Calculated properties

formula, space group, functional, ΔH_f [eV per atom], lab value
CuTa2Te4, C2/m, DFT-r2SCAN, -0.28, -
Sr5Bi2O2, P4/mmm, r2SCAN+rVV10, -1.97, -
Ca(SCN)₂, "C2/c, No. 15", DFT-HSE06, -0.41, -
V(SO₄)₂, "P1, No. 1", r2SCAN+U, -1.67, -
Hf2Sb3Te, Cm, r2SCAN+rVV10, -0.60, -
K2Nb3F9, C2/m, r2SCAN+rVV10, -3.06, -
Sr₂Ir₃O₈, "C2/m, No. 12", DFT-r2SCAN, -1.61, -
monoclinic TiO, -, DFT-r2SCAN, -2.75, "formation enthalpy -542.6 kJ/mol (298 K, Kubaschewski thermochemical tables)"